{"formula": "Fe1 La1 P1 S1", "sg": "P4/nmm, tetragonal", "xc": "DFT (PBEsol)", "average volume per atom [Å^3/atom]": 17.7}
{"formula": "Al1 Ga1 N2", "sg": "Pm, monoclinic", "case": "+1.5% biaxial strain in the (100) plane", "xc": "PET-OMat-S+D3(BJ) (machine-learned potential)", "average volume per atom [Å^3/atom]": 9.1}
{"formula": "Cu2 Ir1 Ni1", "sg": "P4mm, tetragonal", "xc": "SevenNet-l3i5 (machine-learned potential)", "average volume per atom [Å^3/atom]": 12.5}
{"formula": "zincblende InP", "case": "+3% biaxial strain in the (001) plane", "xc": "r2SCAN meta-GGA", "average volume per atom [Å^3/atom]": 26.4, "experiment": "unstrained InP (F-43m): volume 25.41 Å³/atom (diffraction)"}
{"formula": "fcc Sb", "xc": "r2SCAN+D3(BJ)", "average volume per atom [Å^3/atom]": 26.5, "experiment": "volume 24.49 Å³/atom (diffraction)"}
{"formula": "Pb3CdSSe3", "sg": "R3m", "xc": "DFT (PBE)", "average volume per atom [Å^3/atom]": 27.9}
{"formula": "Cd2 Se1 Te1", "sg": "P-4m2, tetragonal", "xc": "DFT (PBEsol)", "average volume per atom [Å^3/atom]": 31.2}
{"formula": "As1 P1 Ta2", "sg": "Imm2, orthorhombic", "case": "+0.5% uniaxial strain along [010]", "xc": "DFT (PBE)", "average volume per atom [Å^3/atom]": 16.8}
{"formula": "Ba1 O6 Sr1 Ti2", "sg": "R3m, rhombohedral", "case": "-2% biaxial strain in the (0001) plane", "xc": "rigid-ion Morse (force field)", "remark": "doubtful", "average volume per atom [Å^3/atom]": 12.1}
{"formula": "S1 Te2 Zn3", "sg": "I4/mmm, tetragonal", "xc": "PET-MAD-S 1.6 (machine-learned potential)", "average volume per atom [Å^3/atom]": 21.9}
{"formula": "K1 Li1 Nb2 O6", "sg": "C2, monoclinic", "case": "+2.4% biaxial strain in the (001) plane", "xc": "r2SCAN meta-GGA", "average volume per atom [Å^3/atom]": 14.5}
{"formula": "Zn3O2S", "sg": "Imm2", "xc": "PET-OMAD-S (machine-learned potential)", "average volume per atom [Å^3/atom]": 13.9}
{"formula": "PdIr3GeSi", "sg": "Pmma", "xc": "r2SCAN meta-GGA", "average volume per atom [Å^3/atom]": 14.3}
{"formula": "Al8 Cu3 Rh1", "sg": "C2, monoclinic", "case": "+2.4% biaxial strain in the (001) plane", "xc": "MACE-MPA-0 (machine-learned potential)", "average volume per atom [Å^3/atom]": 15.4}
{"formula": "Ag2 Al1 Co1", "sg": "P3m1, trigonal", "case": "at 15 GPa", "xc": "DFT (PBEsol)", "average volume per atom [Å^3/atom]": 13.3}
{"formula": "Fe2HgF6", "sg": "P42/mnm", "xc": "PBE+U", "average volume per atom [Å^3/atom]": 14.2}
{"formula": "NaEuTl2", "sg": "P4/mmm", "xc": "DFT (PBE)", "average volume per atom [Å^3/atom]": 29.6}
{"formula": "Al1 In1 Sb2", "sg": "R3m, rhombohedral", "case": "-3% uniaxial strain along [0001]", "xc": "DFT (PBE)", "average volume per atom [Å^3/atom]": 32.6}
{"formula": "C1 Ge1 O4", "sg": "F-43m, cubic", "xc": "DFT (PBE)", "average volume per atom [Å^3/atom]": 15.3}
{"formula": "Ba2 Ir1 O4", "sg": "I4/mmm, tetragonal", "case": "-1.5% uniaxial strain along [100]", "xc": "DFT-LDA", "average volume per atom [Å^3/atom]": 14.5}
{"formula": "Ca1 Cd2", "sg": "P6_3/mmc, hexagonal", "xc": "r2SCAN meta-GGA", "average volume per atom [Å^3/atom]": 24.9}
{"formula": "Dy3 Ga3 Mn2", "sg": "Cmcm, orthorhombic", "xc": "DFT (PBE)", "average volume per atom [Å^3/atom]": 20.9}
{"formula": "Na2CdSe2O6", "sg": "R-3m", "xc": "DFT-LDA", "average volume per atom [Å^3/atom]": 14.0}
{"formula": "Ba2BiNbO6", "sg": "Pmm2", "xc": "SevenNet-0 (machine-learned potential)", "average volume per atom [Å^3/atom]": 18.3}
{"formula": "Ge1 Si1 Sn2", "sg": "P3m1, trigonal", "xc": "DFT (PBEsol)", "average volume per atom [Å^3/atom]": 27.6}
{"formula": "Al1 Mo6 Ti1", "sg": "Pm-3, cubic", "case": "-3% uniaxial strain along [111]", "xc": "EAM (force field)", "average volume per atom [Å^3/atom]": 16.2}
{"formula": "cubic PbHfO3", "sg": "Pm-3m", "case": "started as Pmmm", "xc": "DFT-LDA", "average volume per atom [Å^3/atom]": 13.6, "experiment": "PbHfO3 (Pbam): volume 14.12 Å³/atom (diffraction)"}
{"formula": "Al1 In1 P2", "sg": "R3m, rhombohedral", "case": "+1% biaxial strain in the (0001) plane", "xc": "PET-OMat-S (machine-learned potential)", "average volume per atom [Å^3/atom]": 23.9}
{"formula": "K2 O3 Sn1", "sg": "Pnma, orthorhombic", "xc": "MACE-MPA-0 (machine-learned potential)", "average volume per atom [Å^3/atom]": 18.5, "experiment": "volume 17.66 Å³/atom (diffraction)"}
{"formula": "In5AlSb6", "sg": "Cm", "xc": "DFT (PBE)", "average volume per atom [Å^3/atom]": 35.4}
{"formula": "Lu1 O3 Y1", "sg": "P3m1, trigonal", "xc": "optB88-vdW", "average volume per atom [Å^3/atom]": 13.3}
{"formula": "Si5 Sn1", "sg": "I-4m2, tetragonal", "xc": "PET-OMat-S (machine-learned potential)", "average volume per atom [Å^3/atom]": 22.6}